Simulation summary

LiGaS2 [R3m], Br substituting for S (next to 3 Ga and 1 Li), 25% Br by PBE -> unit-cell edge length a 4.016 Å, length of lattice vector c 20.15 Å, ⟨d⟩ from the doped site to its 4 NNs 2.806 Å, relative variation of the volume per atom 14.30 %
Ni3Fe [P4/mmm], under +2.4% of biaxial strain in the (001) plane by PBEsol -> unit-cell edge length a 3.570 Å, length of lattice vector c 3.392 Å
Al5P2As2Sb [Imm2, orthorhombic], Sn on the P site (Sn_P) (site 1 of 2), 1-in-6 replacement by r²SCAN -> unit-cell edge length a 4.044 Å, b-axis length 4.054 Å, length of lattice vector c 28.88 Å, ⟨d⟩ from the doped site to its 4 NNs 2.602 Å, relative variation of the volume per atom 2.601 %
w-BN, C on the N site (C_N), -0.75% (0001) epitaxial strain, dopant fraction 1/18 by PBEsol -> unit-cell edge length a 2.523 Å, length of lattice vector c 4.228 Å, ⟨d⟩ from the doped site to its 4 NNs 1.573 Å, relative variation of the volume per atom 0.451 %
Sn2Si4C3Ge3 [P3m1, trigonal], N on the C site (N_C) (site 2 of 3), 16.7% N doping by r²SCAN -> unit-cell edge length a 3.679 Å, length of lattice vector c 18.07 Å, mean shortest interatomic distance from the doping site 1.816 Å, relative variation of the volume per atom 0.714 %
Al2NP [P3m1, trigonal] by PBE -> unit-cell edge length a 3.489 Å, length of lattice vector c 5.795 Å, ρ 2.689 g/cm³, avg. NN distance rNN 2.038 Å, minimum interatomic distance 1.911 Å
Zr2N2O [P2_1/m, monoclinic] by PBE -> unit-cell edge length a 4.322 Å, b-axis length 3.478 Å, length of lattice vector c 8.751 Å
bcc Fe [Im-3m, cubic] by PBEsol -> unit-cell edge length a 2.789 Å; vs measured: a = 2.866 Å (bcc, bulk)
Na2PdC2 [P-3m1, trigonal], Ag on the Pd site (Ag_Pd), 1-in-6 replacement by PBEsol -> unit-cell edge length a 4.458 Å, length of lattice vector c 5.224 Å, ⟨d⟩ from the doped site to its 2 NNs 1.997 Å, relative variation of the volume per atom 0.217 %
TaSiC2 [P6_3mc, hexagonal], Bi on the Si site (Bi_Si), 1-in-8 replacement by PBEsol -> unit-cell edge length a 3.225 Å, length of lattice vector c 11.23 Å, ⟨d⟩ from the doped site to its 4 NNs 2.299 Å, relative variation of the volume per atom 3.951 %
Bi2O2Te [I4/mmm, tetragonal] by r²SCAN -> unit-cell edge length a 3.992 Å, length of lattice vector c 12.79 Å, ρ 9.406 g/cm³, avg. NN distance rNN 2.564 Å, average nearest-neighbor distance around Te (CN = 20) 3.683 Å; vs measured: a = 3.98, c = 12.7 Å (tetragonal layered)
Be3Cu [C2/m, monoclinic] by LDA -> unit-cell edge length a 7.848 Å, b-axis length 2.663 Å, length of lattice vector c 7.101 Å
ordered AlSb0.75As0.25 [P-43m, cubic], Zn on the Al site (Zn_Al), 1-in-16 replacement by PBEsol -> unit-cell edge length a 6.037 Å, ⟨d⟩ from the doped site to its 4 NNs 2.575 Å, relative variation of the volume per atom -0.454 %
InGaScSb3 [I4mm, tetragonal], Cd on the In site (Cd_In), 1-in-5 replacement by r²SCAN -> unit-cell edge length a 4.024 Å, length of lattice vector c 19.99 Å, ⟨d⟩ from the doped site to its 5 NNs 3.010 Å, relative variation of the volume per atom -0.473 %
Co3Se4 [C2/m] by PBE -> unit-cell edge length a 11.84 Å, b-axis length 3.553 Å, length of lattice vector c 6.144 Å, ρ 7.242 g/cm³, avg. NN distance rNN 2.380 Å, conventional-cell β 119.0 deg; vs measured: a = 12.1, b = 3.57, c = 6.18 Å (powder, diffraction, on the paper's own axes); Co3Se4 (bornhardtite, Fd-3m): density = 6.17 g/cm³
TiNbC2 [R-3m, rhombohedral], B on the C site (B_C), 25% B doping by r²SCAN -> unit-cell edge length a 3.144 Å, length of lattice vector c 15.40 Å, ⟨d⟩ from the doped site to its 6 NNs 2.252 Å, relative variation of the volume per atom 2.452 %
KNbO3 [Pm, monoclinic], W on the Nb site (W_Nb), +2.25% (001) epitaxial strain, dopant fraction 1/6 by LDA (remark: doubtful) -> unit-cell edge length a 3.889 Å
L12 TiPd3, Zr on the Ti site (Zr_Ti), 1-in-8 replacement by PBEsol -> unit-cell edge length a 3.882 Å, ⟨d⟩ from the doped site to its 12 NNs 2.777 Å, relative variation of the volume per atom 1.021 %
ZnSiAs2 [R3m, rhombohedral], Ga on the Zn site (Ga_Zn), 14.3% Ga doping by PBE -> unit-cell edge length a 4.024 Å, length of lattice vector c 19.41 Å, ⟨d⟩ from the doped site to its 4 NNs 2.467 Å, relative variation of the volume per atom 0.595 %
Li5Al4 [P-3m1, trigonal] by PBEsol -> unit-cell edge length a 4.443 Å, length of lattice vector c 8.387 Å, ρ 1.652 g/cm³, avg. NN distance rNN 2.721 Å, minimum interatomic distance 2.714 Å
zinc-blende InSb [F-43m] by PBEsol -> unit-cell edge length a 6.498 Å, ρ 5.727 g/cm³, avg. NN distance rNN 2.814 Å, average nearest-neighbor distance around In (CN = 4) 2.814 Å; vs measured: a = 6.48 Å (cubic), density = 5.789 g/cm³ (cubic, single crystal, 298 K)
CdSnO3 [R32, rhombohedral], Al on the Cd site (Al_Cd), 1-in-6 replacement by PBEsol -> unit-cell edge length a 5.503 Å, length of lattice vector c 14.44 Å, ⟨d⟩ from the doped site to its 6 NNs 2.017 Å, relative variation of the volume per atom -2.630 %
rutile MgF2, H on the F site (H_F), 1-in-16 replacement by PBEsol -> unit-cell edge length a 4.634 Å, length of lattice vector c 3.060 Å, ⟨d⟩ from the doped site to its 3 NNs 1.973 Å, relative variation of the volume per atom -0.285 %
cubic perovskite YAlO3 [Pm-3m, cubic] by PBEsol -> unit-cell edge length a 3.679 Å, ρ 5.464 g/cm³, avg. NN distance rNN 1.992 Å, average nearest-neighbor distance around Y (CN = 12) 2.602 Å; vs measured: YAlO3 (Pnma): density = 5.37 g/cm³ (298 K, Ce-activated)
SiC [Cm] by PBEsol -> unit-cell edge length a 10.81 Å, b-axis length 2.903 Å, length of lattice vector c 5.597 Å, ρ 3.086 g/cm³, avg. NN distance rNN 1.722 Å, conventional-cell β 100.7 deg; vs measured: SiC (4H, P63mc): density = 3.21 g/cm³
ordered Sn0.125Ge0.75Si0.125 [P3m1, trigonal], B on the Si site (B_Si), 1-in-4 replacement by r²SCAN -> unit-cell edge length a 4.012 Å, length of lattice vector c 13.33 Å, ⟨d⟩ from the doped site to its 4 NNs 2.196 Å, relative variation of the volume per atom -2.702 %
ordered Ta0.75Nb0.25 [Cmmm, orthorhombic] by PBE -> unit-cell edge length a 3.319 Å, b-axis length 4.699 Å, length of lattice vector c 9.362 Å, ρ 14.46 g/cm³, avg. NN distance rNN 2.869 Å, minimum interatomic distance 2.869 Å
ThWB4 [Cmmm, orthorhombic] by r²SCAN -> unit-cell edge length a 7.513 Å, b-axis length 9.654 Å, length of lattice vector c 3.762 Å
TaNbCN [R3m, rhombohedral] by r²SCAN -> unit-cell edge length a 3.145 Å, length of lattice vector c 15.49 Å
ordered GeS0.5Se0.5, two-dimensional structure by PBE -> unit-cell edge length a 3.848 Å, b-axis length 4.310 Å, height difference Δz between the highest and lowest atoms 2.495 Å
InTe [P63/mmc] by PBE+D3(BJ) -> unit-cell edge length a 4.315 Å, length of lattice vector c 17.58 Å, ρ 5.681 g/cm³, avg. NN distance rNN 2.824 Å, average spacing between neighboring layers 8.790 Å; vs measured: InTe (I4/mcm): density = 6.29 g/cm³ (298 K)
ScAlO3 [R3c, rhombohedral], Zr on the Sc site (Zr_Sc), 25% Zr doping by r²SCAN -> unit-cell edge length a 5.105 Å, length of lattice vector c 13.14 Å, ⟨d⟩ from the doped site to its 6 NNs 2.180 Å, relative variation of the volume per atom 1.190 %